When Rb₂BrI(110) [P4/mmm] (t_film = 17.7 Å) is calculated with DFT (PBEsol), the electron affinity (EA) is 1.75 eV.

We ran DFT (PBEsol) on In₃P₂As(010) [Imm2] (t_film = 6.3 Å) and found that its VBM depth below vacuum is 5.03 eV.

When the (11-20) surface of Ge3SSeTe [P3m1] (6.0 Å film) is calculated with DFT (PBEsol) (remark: doubtful: the cells may differ in a second way, such as a distortion that only some of them made, so their differences needn't come from the stated change), the E_surf is 0.43 J/m^2.

When a two-dimensional structure of VHfS₄ [P2/c] (2-layer) is calculated with DFT (PBE), the work function φ is 5.96 eV.

We ran MACE-MPA-0 (machine-learned potential) on a neutral niobium monovacancy in WNbTe₄ [P6̄m2] (24-atom cell, chemical potentials of the pure elements) (remark: doubtful: it includes the strain energy of another functional's geometry) and found that its formation enthalpy is 2.66 eV.

In experiments on Zn2MgO3 (alloy, P63mc), the band gap is 3.99 eV (film, optical transmission). We ran r2SCAN+D3(BJ)-ATM on Zn₂MgO₃ [P3m1] and found that its calculated energy gap is 1.78 eV.

We ran BLYP on the (100) surface of Co2NiSi6 [Immm] (3.8 Å film) and found that its N(E) within ~0.2 eV of EF is 0.520 states/eV per atom.

When the (110) surface of Mg3ZnO4 [P4/mmm] (4.2 Å film) is calculated with DFT (PBEsol), the VBM depth below vacuum is 4.91 eV.